Computed values

Compound & Space group & System & Method & Remark & Result & observed \\
\hline
monoclinic Mg2ZrTiN4 & #10 & Sc substituting for Zr, substituted fraction x = 1/4 & HSE06 & - & theoretical widest gap near the Fermi level 1.580 eV; theoretical gap between filled and empty levels 0.000 eV & - \\
P4N6O & Pnnm & Ge substituting for P (next to 4 N), 1 in 16 & HSE06 & - & theoretical widest gap near the Fermi level 5.061 eV; theoretical gap between filled and empty levels 0.753 eV; net spin moment of the cell 1 μB; largest spin moment on one atom 0.215 μB & - \\
rhombohedral Li2PbGeCl6 & #146 & Sb substituting for Ge, substituted fraction x = 1/4 & HSE06 & - & theoretical widest gap near the Fermi level 2.882 eV; theoretical gap between filled and empty levels 0.592 eV; net spin moment of the cell 1 μB; largest spin moment on one atom 0.574 μB & - \\
Cs2CoSiO4 & Cmc21 & B substituting for Si, 1 in 4 & HSE06 & doubtful & theoretical widest gap near the Fermi level 1.625 eV & - \\
monoclinic MgLa2TiO6 & #12 & - & DD-r2SCANH & - & theoretical widest gap near the Fermi level 5.638 eV; theoretical gap between filled and empty levels 5.638 eV & - \\
rhombohedral LiMgH3 & #148 & Co substituting for Li, substituted fraction x = 1/8 & WC & - & theoretical widest gap near the Fermi level 1.483 eV; theoretical gap between filled and empty levels 1.483 eV & - \\
orthorhombic Cd2Zn3S2Se3 & #44 & Sb substituting for Zn (next to 2 S and 2 Se), substituted fraction x = 1/9 & PBEsol & doubtful: the moment doesn't fit the electron count, so bands are partly filled on this k-mesh & theoretical widest gap near the Fermi level 1.019 eV; theoretical gap between filled and empty levels 0.000 eV & - \\
tetragonal MgCdSi2P4 & #82 & Zn substituting for Cd, substituted fraction x = 1/4 & r2SCAN0 & - & theoretical widest gap near the Fermi level 2.868 eV; theoretical gap between filled and empty levels 2.868 eV & - \\
Mg2Cd2S3Te & P3m1 & - & HSE06 & - & theoretical widest gap near the Fermi level 1.054 eV; theoretical gap between filled and empty levels 1.054 eV & - \\
monoclinic Si2CN4 & #7 & Ni substituting for Si, substituted fraction x = 1/8 & B1WC & doubtful: the moment doesn't fit the electron count, so bands are partly filled on this k-mesh & theoretical widest gap near the Fermi level 3.065 eV; theoretical gap between filled and empty levels 0.000 eV; net spin moment of the cell 3.249 μB; largest spin moment on one atom 1.774 μB & - \\
cubic K3CoN6O12 & #202 & - & DSH & - & theoretical widest gap near the Fermi level 7.255 eV; theoretical gap between filled and empty levels 7.255 eV & - \\
tetragonal AgFeI4 & #82 & - & HSE06 & not the ground state & theoretical widest gap near the Fermi level 1.668 eV; theoretical gap between filled and empty levels 1.668 eV; largest spin moment on one atom 3.809 μB & - \\
orthorhombic YAlGeO5 & #55 & - & HSE06 & - & theoretical widest gap near the Fermi level 6.030 eV; theoretical gap between filled and empty levels 6.030 eV & - \\
kesterite Cu2ZnGeS4 & I-4 & In substituting for Ge, 1 in 4 & r2SCAN & - & theoretical widest gap near the Fermi level 0.955 eV; theoretical gap between filled and empty levels 0.000 eV & undoped Cu2ZnGeS4 (I-4): band gap 2.11 eV (10 K, optical transmission) \\
orthorhombic CdHgZnS3 & #25 & Ga substituting for Zn (site 2 of 2), substituted fraction x = 1/4 & r2SCAN & - & theoretical widest gap near the Fermi level 0.915 eV; theoretical gap between filled and empty levels 0.000 eV & - \\
tetragonal ordered Cd0.75Zn0.25S & #115 & - & r2SCAN & - & theoretical widest gap near the Fermi level 1.699 eV; theoretical gap between filled and empty levels 1.699 eV & - \\